Q: What does r²SCAN give for Zr4Ge3Sn (space group P3m1, #156) (+2.4% (0001) biaxial strain)?
A: The density of states within about 0.2 eV of the Fermi level is 0.599 states/eV per atom.

Task: estimate the HSE06@PBE result for lead metastannate (space group C2/m, #12).
Answer: computed band gap 2.33 eV
Experiment gives PbSnO3 (Fd-3m) a band gap of 2.8 eV (powder, UV-vis diffuse reflectance).

Q: What does PET-OMat-S (machine-learned potential) give for CuBr (space group F-43m) (on the lattice of CuCl)?
A: The shear modulus (Hill average) is 2.55 GPa, the Young's modulus (Hill average) is 7.57 GPa, the elastic constant C11 is 97.27 GPa, the elastic constant C12 is 96.04 GPa, the elastic constant C44 is 5.86 GPa and the Poisson's ratio (Hill average) is 0.487.
In the lab, unstrained CuBr (F-43m) shows a C11 of 43.5 GPa, a C12 of 34.9 GPa and a C44 of 14.7 GPa.

Q: What does PET-OMat-S (machine-learned potential) give for CuPtNiAl3 (space group Amm2, #38) (remark: without LO-TO splitting)?
A: The top optical phonon is 334 cm-1.

Task: estimate the PBEsol result for copper diphosphide (space group P2_1/c, #14) (under uniaxial strain of +1.6% in the [010] direction).
Answer: computed smallest direct gap 0.768 eV

Q: What does PET-OMat-S+D3(BJ) (machine-learned potential) give for CdS (space group F-43m) (on the lattice of CdSe)?
A: The shear modulus (Hill average) is 17.92 GPa, the Young's modulus (Hill average) is 44.89 GPa, the elastic constant C11 is 45.27 GPa, the elastic constant C12 is 22.72 GPa, the elastic constant C44 is 24.44 GPa and the Poisson's ratio (Hill average) is 0.253.
As measured, unstrained CdS (P63mc) has a Young's modulus of 42 GPa and a Poisson's ratio of 0.364 (isotropic average of measured elastic constants). As measured, unstrained CdS (hexagonal, P63mc) has a shear modulus of 15 GPa (293 K, polycrystal average from single-crystal data).

Task: estimate the PET-OMat-S+D3(BJ) (machine-learned potential) result for In2AlSbAs2 (space group P3m1).
Answer: lowest optical phonon at the zone centre (negative if imaginary) 35.97 cm⁻¹

Q: What does CHGNet 0.3.0 (machine-learned potential) give for zinc metasilicate (space group C2/m, #12) (-1.6% (010) biaxial strain)?
A: The energy relative to the unstrained cell is 4.800 meV/atom and the mean in-plane stress, positive in tension is -5.012 GPa.